Simulation summary

monoclinic AgCa2CuLa2Pd2 [Cm] was studied in r²SCAN, where its formation energy per atom equals -0.51 eV per atom.
Within AM05, triclinic AsGeHg2P3Sn [P1] (remark: doubtful: it includes the strain energy of another functional's geometry) is found to have a formation energy per atom of -0.09 eV per atom.
Within r²SCAN, BaIn6Al2 [P4/mmm] is found to have a formation energy per atom of -0.13 eV per atom.
cubic AlCr12GaGe2 [Fm-3] was studied in SevenNet-0 (machine-learned potential), where its formation energy per atom equals -0.23 eV per atom.
tetragonal Fe2Mn4NiPdPt2 [I4mm] was studied in N12 (remark: doubtful: it includes the strain energy of another functional's geometry), where its formation energy per atom equals -0.03 eV per atom.
tetragonal AlNNiSc [P4/nmm] was studied in r2SCAN+rVV10, where its formation energy per atom equals -1.08 eV per atom.
Within r2SCAN+SOC, orthorhombic Ge2LaPt [Cmcm] is found to have a formation energy per atom of -1.01 eV per atom.
orthorhombic AlGaIr2O8 [Imm2] was studied in r²SCAN, where its formation energy per atom equals -1.61 eV per atom.
Within r²SCAN, rhombohedral Cu9MgSn2 [R-3m] is found to have a formation energy per atom of 0.03 eV per atom.
Within WC, hexagonal FeMn5 [P-6m2] (remark: doubtful: it includes the strain energy of another functional's geometry) is found to have a formation energy per atom of 0.05 eV per atom.
Within HSE06, orthorhombic C2CoLa [Amm2] (remark: doubtful: it includes the strain energy of another functional's geometry) is found to have a formation energy per atom of -0.21 eV per atom.
Pb2Sn4TeSSe4 [Cmmm] was studied in GAM, where its formation energy per atom equals -0.31 eV per atom.
Within r²SCAN, RuGa2 [Fddd] is found to have a formation energy per atom of -0.44 eV per atom. In the lab, it shows a formation enthalpy of -123 kJ/mol (powder, high-temperature direct synthesis calorimetry).
Within r2SCAN+SOC, tetragonal CuPt2 [I4/mmm] is found to have a formation energy per atom of -0.11 eV per atom.
Within r²SCAN, orthorhombic NPTi3 [Cmcm] is found to have a formation energy per atom of -1.56 eV per atom.
Within PET-OMat-S (machine-learned potential), monoclinic MoNbS8W2 [Pm] (remark: doubtful: it includes the strain energy of another functional's geometry) is found to have a formation energy per atom of -0.88 eV per atom.
Within BEEF-vdW, monoclinic AlC3MoNbTa [Pm] (remark: doubtful: it includes the strain energy of another functional's geometry) is found to have a formation energy per atom of -0.22 eV per atom.
rhombohedral Co2CuIn6Ni6 [R-3] was studied in r²SCAN, where its formation energy per atom equals -0.04 eV per atom.
Within GGA-PBEsol, monoclinic Co2GeMoSi2Ti3 [Pm] is found to have a formation energy per atom of -0.76 eV per atom.
Within r2SCAN+SOC, Hf2PdP2 [P63/mmc] (remark: doubtful: it includes the strain energy of another functional's geometry) is found to have a formation energy per atom of -1.13 eV per atom.
Within HSE06, AgCuAlGaSe4 [Pm] is found to have a formation energy per atom of -0.66 eV per atom.
Within r²SCAN, monoclinic Ga2Li2SeTe3 [C2] is found to have a formation energy per atom of -0.82 eV per atom.
Within PET-OMat-S (machine-learned potential), monoclinic Ag2Al [P21/m] is found to have a formation energy per atom of -0.07 eV per atom.
PdNi5 [P-3m1] was studied in r²SCAN (remark: doubtful: it includes the strain energy of another functional's geometry), where its formation energy per atom equals 0.07 eV per atom.